* Cd2GeSiP4 [I-4], at 3 GPa: DFT (PBEsol) (remark: without LO-TO splitting) highest zone-center phonon frequency 483 cm⁻¹
* CdHfSb [P4/nmm]: r2SCAN meta-GGA (remark: without LO-TO splitting) highest zone-center phonon frequency 173 cm⁻¹
* BN [P-6m2]: r2SCAN+rVV10 (remark: without LO-TO splitting) highest zone-center phonon frequency 1375 cm⁻¹ [experimental value: BN (hexagonal, AA' stacking, P63/mmc): highest zone-centre phonon = 1366 cm⁻¹ (Raman spectroscopy)]
* In5N4 [R-3m]: rVV10 (remark: without LO-TO splitting) highest zone-center phonon frequency 465 cm⁻¹
* MoO4Sr [R-3m], constrained to the SrUO4 lattice: PBEsol+U (remark: without LO-TO splitting) highest zone-center phonon frequency 752 cm⁻¹ [experimental value: unstrained MoO4Sr (I41/a): highest zone-centre phonon = 887 cm⁻¹ (powder, Raman)]
* ZrTiO4 [C2], +1.5% biaxial strain in the (001) plane: DFT (PBEsol) (remark: without LO-TO splitting) highest zone-center phonon frequency 636 cm⁻¹ [experimental value: unstrained ZrTiO4 (alloy, Pbcn): highest zone-centre phonon = 799 cm⁻¹ (Raman spectroscopy)]
* Al2InN3 [Cc], constrained to the GaAl2N3 lattice: r2SCAN meta-GGA (remark: without LO-TO splitting) highest zone-center phonon frequency 853 cm⁻¹
* Sr2GeO4 [I4/mmm], +2% biaxial strain in the (001) plane: DFT (PBEsol) (remark: without LO-TO splitting) highest zone-center phonon frequency 574 cm⁻¹
* Se2TeZn3 [Imm2]: DFT (PBEsol) (remark: without LO-TO splitting) highest zone-center phonon frequency 219 cm⁻¹
* antifluorite CMg2, (110)-plane biaxial strain: +0.75%: r2SCAN meta-GGA (remark: without LO-TO splitting) highest zone-center phonon frequency 416 cm⁻¹
* CuO [P42/mmc], (100)-plane biaxial strain: +1.5%: DFT (PBEsol) (remark: without LO-TO splitting) highest zone-center phonon frequency 513 cm⁻¹ [experimental value: unstrained CuO (monoclinic (tenorite), C2/c): highest zone-centre phonon = 625 cm⁻¹ (powder, 300 K, Raman spectroscopy)]
* GaGeSb [R-3m]: PET-OMAD-S (machine-learned potential) (remark: without LO-TO splitting) highest zone-center phonon frequency 244 cm⁻¹
* Cl2CsCu [P4/nmm]: DFT (PBEsol) (remark: without LO-TO splitting) highest zone-center phonon frequency 251 cm⁻¹
* PbTe [P42/mnm], constrained to the HgTe lattice: r2SCAN meta-GGA (remark: without LO-TO splitting) highest zone-center phonon frequency 182 cm⁻¹ [experimental value: unstrained PbTe (rock salt, Fm-3m): highest zone-centre phonon = 18 cm⁻¹ (5 K, optical spectroscopy)]
* vacancy-ordered double perovskite Cl6Cs2Pb: DFT (PBEsol) (remark: without LO-TO splitting) highest zone-center phonon frequency 265 cm⁻¹
* Ca3HgTe6Zn2 [P3m1]: DFT (PBEsol) (remark: without LO-TO splitting) highest zone-center phonon frequency 238 cm⁻¹